Task: estimate the DFT (LDA) result for bcc Fe.
Answer: single-crystal elastic constant C12 192.1 GPa, single-crystal elastic constant C44 131.2 GPa and highest spin magnetic moment among all atomic sites 2.203 μ_B
In experiments on it, the C12 is 141 GPa (α, bcc, single crystal, 298 K), the C44 is 121.9 GPa (extrapolated to 0 K, ultrasonic) and the ordered moment is 2.22 μB (bcc, for Fe, polarised neutron diffraction).

Task: estimate the DFT-PBEsol result for BiCl3 (Pm-3m, #221) ((001) in-plane biaxial strain of -2%).
Answer: calculated band gap Eg 0.78 eV

Task: estimate the PET-OMat-S (machine-learned potential) result for Ga4Au3Ba (P4/mmm, #123).
Answer: formation energy -0.47 eV atom⁻¹

Task: estimate the DFT-r2SCAN result for B3 ZnO.
Answer: volume per atom 11.9 Å³/atom
Experimentally, ZnO (P63mc) has a volume of 11.80 Å³/atom (diffraction).